PBEsol predicts that SnSi2O6 in #5 has an a of 9.199 angstrom, a b-axis lattice constant of 4.871 angstrom and a c-axis lattice parameter of 5.688 angstrom.
PBE predicts that Cu2CoO3 in #59 (remark: not the ground state) has an a of 3.780 angstrom, a b-axis lattice constant of 9.579 angstrom, a c-axis lattice parameter of 3.689 angstrom, a volumetric mass density of 5.820 g/cm³, an average nearest-neighbour interatomic distance of 1.940 angstrom and a minimum distance between any two atoms of 1.935 angstrom. When it is measured, a = 3.98, b = 9.409, c = 3.198 Å (diffraction, on the paper's own axes).
PBE gives rhombohedral BiFeO3 in R3c (remark: not the ground state) an a of 5.570 angstrom, a c-axis lattice parameter of 13.89 angstrom, a volumetric mass density of 8.352 g/cm³, an average nearest-neighbour interatomic distance of 2.057 angstrom and an average bond length from Bi to its 6 closest atoms of 2.417 angstrom. Experiment gives it a = 5.563, c = 13.829 Å (rhombohedral, ceramic, X-ray diffraction) and a density of 8.39 g/cm³ (polycrystal, X-ray).
PBE predicts that Cu replacing Zn (site 2 of 2) in ordered Mg0.25Cd0.25Zn0.5O in #8 (1 in 8) has an a of 12.19 angstrom, a b-axis lattice constant of 3.388 angstrom, a c-axis lattice parameter of 5.835 angstrom, an average distance from the dopant site to its 4 nearest neighbors of 2.032 angstrom and a ΔV_atom/V_atom of -0.334 %.
PBEsol gives KLiTa2O6 in Pmm2 an a of 3.971 angstrom, a b-axis lattice constant of 7.938 angstrom and a c-axis lattice parameter of 3.985 angstrom.
PBEsol predicts that Mn replacing Hf in C15 HfZn2 in #227 (1 in 8) has an a of 7.167 angstrom, an average distance from the dopant site to its 16 nearest neighbors of 2.952 angstrom and a ΔV_atom/V_atom of -2.827 %.
r2SCAN predicts that Cl replacing S (site 8 of 8) in ZnS in #156 (12.5% Cl) has an a of 3.807 angstrom, a c-axis lattice parameter of 25.94 angstrom, an average distance from the dopant site to its 4 nearest neighbors of 2.672 angstrom and a ΔV_atom/V_atom of 4.059 %.
PBEsol gives Mn substituting for Co in Mo3CoB3 in Cmcm (1 in 6) an a of 3.137 angstrom, a b-axis lattice constant of 8.403 angstrom, a c-axis lattice parameter of 10.71 angstrom, an average distance from the dopant site to its 4 nearest neighbors of 2.072 angstrom and a ΔV_atom/V_atom of 0.262 %.
PBEsol predicts that ordered PbTe0.25S0.25Se0.5 in #139 has an a of 6.158 angstrom, a c-axis lattice parameter of 12.25 angstrom, a volumetric mass density of 8.199 g/cm³, an average nearest-neighbour interatomic distance of 2.998 angstrom and a minimum distance between any two atoms of 2.885 angstrom.
PBEsol gives Hf2Ge in #140 an a of 6.539 angstrom and a c-axis lattice parameter of 5.259 angstrom. As measured, it has a = 6.574, c = 5.361 Å (CuAl2 type).
r2SCAN predicts that wurtzite HgSe has an a of 4.378 angstrom, a c-axis lattice parameter of 7.163 angstrom, a volumetric mass density of 7.808 g/cm³, an average nearest-neighbour interatomic distance of 2.680 angstrom and a minimum distance between any two atoms of 2.680 angstrom. Measurements on HgSe (tiemannite, F-43m) find a density of 8.24 g/cm³ (calculated from X-ray cell).
PBEsol gives Mo substituting for Hf in HfZrTiN3 in P3m1 (1 in 4) an a of 3.123 angstrom, a c-axis lattice parameter of 7.622 angstrom, an average distance from the dopant site to its 6 nearest neighbors of 2.237 angstrom and a ΔV_atom/V_atom of -1.223 %.
PBE predicts that Y replacing Sc (site 2 of 2) in ordered Sc0.75In0.25N in #139 (1 in 12) has an a of 4.593 angstrom, a c-axis lattice parameter of 9.212 angstrom, an average distance from the dopant site to its 6 nearest neighbors of 2.335 angstrom and a ΔV_atom/V_atom of 1.814 %.
PBEsol predicts that Li replacing Mg in MgPd5P in #123 (1 in 4) has an a of 3.881 angstrom, a c-axis lattice parameter of 6.836 angstrom, an average distance from the dopant site to its 12 nearest neighbors of 2.774 angstrom and a ΔV_atom/V_atom of -0.586 %.
PBE+D3(BJ) gives ZrTe2 in #164 an a of 3.876 angstrom, a c-axis lattice parameter of 6.541 angstrom, a volumetric mass density of 6.762 g/cm³, an average nearest-neighbour interatomic distance of 2.887 angstrom and an average layer spacing d_avg of 6.540 angstrom. In the lab, it shows a = 3.95, c = 6.63 Å (octahedral coordination) and a density of 6.38 g/cm³.
PBEsol predicts that Sc2InN3 in #164 has an a of 3.218 angstrom and a c-axis lattice parameter of 7.769 angstrom.
r2SCAN predicts that PbSiGe2 in P3m1 has an a of 4.180 angstrom and a c-axis lattice parameter of 13.86 angstrom.
rev-vdW-DF2 predicts that MoSTe in #164 (under +3% of biaxial strain in the (0001) plane (on the ordered crystal's own axes)) has an a of 3.418 angstrom and a c-axis lattice parameter of 13.13 angstrom.
PBEsol predicts that HfSiO4 in #141 has an a of 6.561 angstrom and a c-axis lattice parameter of 5.961 angstrom. In the lab, HfSiO4 (I41/amd) shows a = 6.581 Å (zircon type (hafnon), synthetic).
PBEsol gives Ba2CuO2Br in R-3m an a of 4.278 angstrom and a c-axis lattice parameter of 28.94 angstrom. Experimentally, Ba2CuO2Br (R-3m) has a = 4.281, c = 29.417 Å (diffraction).
r2SCAN predicts that Nb replacing Hf in HfNi2Sb in #194 (12.5% Nb) has an a of 4.170 angstrom, a c-axis lattice parameter of 8.189 angstrom, an average distance from the dopant site to its 14 nearest neighbors of 2.906 angstrom and a ΔV_atom/V_atom of -0.568 %.
r2SCAN predicts that HfZr3N4 in Imm2 has an a of 3.176 angstrom, a b-axis lattice constant of 10.94 angstrom, a c-axis lattice parameter of 5.502 angstrom, a volumetric mass density of 8.830 g/cm³, an average nearest-neighbour interatomic distance of 2.275 angstrom and a minimum distance between any two atoms of 2.267 angstrom.
PBEsol gives CoNiSi4 in #12 an a of 12.51 angstrom, a b-axis lattice constant of 3.770 angstrom, a c-axis lattice parameter of 6.535 angstrom, a volumetric mass density of 5.035 g/cm³, an average nearest-neighbour interatomic distance of 2.293 angstrom and a lattice angle β of the conventional cell of 100.1 °.
PBEsol predicts that a nanosheet of VWS2Se2 has an a of 3.213 angstrom, a b-axis lattice constant of 5.582 angstrom and a height difference Δz between the highest and lowest atoms of 3.138 angstrom.
PBEsol gives ordered Zr0.5Ti0.5Si in #31 an a of 3.702 angstrom, a b-axis lattice constant of 6.696 angstrom, a c-axis lattice parameter of 5.140 angstrom, a volumetric mass density of 5.090 g/cm³, an average nearest-neighbour interatomic distance of 2.526 angstrom and a minimum distance between any two atoms of 2.428 angstrom.
r2SCAN predicts that Zr4WC5 in #166 has an a of 3.275 angstrom and a c-axis lattice parameter of 40.17 angstrom.
LDA predicts that Mo replacing Hf in B1 HfN (1 in 16) has an a of 4.455 angstrom, an average distance from the dopant site to its 6 nearest neighbors of 2.252 angstrom and a ΔV_atom/V_atom of -0.784 %.
PBE gives Mg2SSe in I-4m2 an a of 8.260 angstrom and a c-axis lattice parameter of 11.69 angstrom.
PBE+D3(BJ) predicts that P substituting for Se (site 2 of 3) in WMoSSe3 in P3m1 (1 in 12) has an a of 3.250 angstrom, a c-axis lattice parameter of 12.39 angstrom, an average distance from the dopant site to its 3 nearest neighbors of 2.428 angstrom and a ΔV_atom/V_atom of -1.399 %.
PBEsol predicts that Cd replacing Y in YVO4 in #141 (16.7% Cd) has an a of 7.110 angstrom, a c-axis lattice parameter of 6.266 angstrom, an average distance from the dopant site to its 8 nearest neighbors of 2.422 angstrom and a ΔV_atom/V_atom of 0.395 %.
r²SCAN+D3(BJ) gives As replacing Se in TaWS3Se in #156 (1 in 4) an a of 3.288 angstrom, a c-axis lattice parameter of 12.39 angstrom, an average distance from the dopant site to its 3 nearest neighbors of 2.545 angstrom and a ΔV_atom/V_atom of 0.192 %.
PBEsol predicts that Zr replacing Ta in TaSi2 in #151 (1 in 9) has an a of 4.783 angstrom, a c-axis lattice parameter of 6.592 angstrom, an average distance from the dopant site to its 10 nearest neighbors of 2.728 angstrom and a ΔV_atom/V_atom of 1.291 %.